| formula | space group | system | lab value | method | calculated electronic band gap [eV] |
|---|---|---|---|---|---|
| tetragonal LaB₂ | No. 139 | - | - | DFT (PBEsol) | 0.00 |
| monoclinic AlB₅As₆ | No. 6 | - | - | GLLB-SC | 1.02 |
| monoclinic Hf₂TiS₆ | No. 12 | -2% biaxial strain in the (001) plane | - | PBE+D3(BJ) | 0.18 |
| trigonal La₂YLuO₆ | No. 156 | +1% uniaxial strain along [11-20] | - | DFT (PBE) | 3.44 |
| hexagonal Gd₂O₂S | - | - | optical gap = 4.6 eV (roughly, at an unstated temperature) | DFT (PBEsol) | 2.00 |
| BaLaFe2O6 | Fm-3m | no spin | - | DFT (LDA) | 0.00 |
| hexagonal Mn₆InSb | No. 187 | no spin | - | DFT (PBE) | 0.00 |
| rock-salt PbTe | - | +1% uniaxial strain along [001] | unstrained PbTe (cubic, Fm-3m): band gap = 0.29 eV (300 K) | DFT (PBE) | 0.84 |